Calculated properties

At the PBE+D3 level, ZnSiN2 (R3m, rhombohedral) shows a c13 of 83.64 GPa, a c33 of 347.1 GPa and a c44 of 72.54 GPa.
According to DFT-LDA, zinc-blende GaP (F-43m) (+2% biaxial strain in the (110) plane) has an electron effective mass of 0.18 m_0. In experiments on unstrained GaP (zincblende, F-43m), the electron mass is 0.35 m_e.
At the r2SCAN+D3(BJ) level, PtSTe (P3m1, trigonal) (at 1.5 GPa) shows a near-Fermi-level density of states (DOS, window half-width ≈ 0.2 eV) of 0.223 states/eV per atom and a mean Fermi speed of 4.705 10⁵ m/s.
According to revPBE, WC-type MoN (P-6m2) has a near-Fermi-level density of states (DOS, window half-width ≈ 0.2 eV) of 0.538 states/eV per atom and a mean Fermi speed of 6.330 10⁵ m/s.
According to r2SCAN0, SnMg2GeO6 (R3, rhombohedral) has a calculated VBM–CBM gap of 6.41 eV.
According to DFT (PBE), B2 FeCo has an atomic volume of 11.6 Å³/atom. When it is measured, the volume is 11.66 Å³/atom (diffraction).
According to MS2, NbTiN2 (I4_1/amd, tetragonal) has a near-Fermi-level density of states (DOS, window half-width ≈ 0.2 eV) of 0.460 states/eV per atom.
According to DFT (PBE), Al5PAs2Sb2 (Cm, monoclinic) (under uniaxial strain of +2.4% in the [001] direction, other dimensions fixed) (remark: doubtful) has a direction-averaged hole mass m_h (harmonic mean) of 0.340 m_0.
According to DFT (PBE), TlBiTe2 (R-3m) has a calculated VBM–CBM gap of 0.41 eV.
According to optB88-vdW, Ge2Hf3C3Sn2 (R3m, rhombohedral) has a calculated VBM–CBM gap of 0.00 eV.
According to GW (G0W0 from PBEsol), wurtzite GaN (P63mc) has a calculated VBM–CBM gap of 3.16 eV. As measured, it has a band gap of 3.44 eV (wurtzite, 300 K).
At the DFT (PBE) level, a two-dimensional structure of GeS (remark: doubtful: it relaxed to a cell whose proportions differ from the given one's by over 8%) shows an ionization energy of 5.09 eV.
At the HSE06@PBE level, Au2CsCl3 (Cmcm, orthorhombic) shows a calculated minimum direct band gap of 2.886 eV.
According to DFT (PBE), Zr3NbSi2Ge2 (Pm, monoclinic) has a mass density of 6.646 g cm⁻³, a mean NN distance of 2.631 angstrom, an a-axis length of 5.311 angstrom, a b lattice parameter of 3.840 angstrom, a unit-cell parameter c of 6.959 angstrom and a ∠(a, c) of the conventional cell of 90.72 deg.
According to r2SCAN meta-GGA, a two-dimensional structure of Bi2S3 has a calculated VBM–CBM gap of 1.38 eV.
According to MACE-MPA-0 (machine-learned potential), rutile SnO2 has an atomic volume of 12.5 Å³/atom. Experiment gives it a volume of 11.91 Å³/atom (diffraction).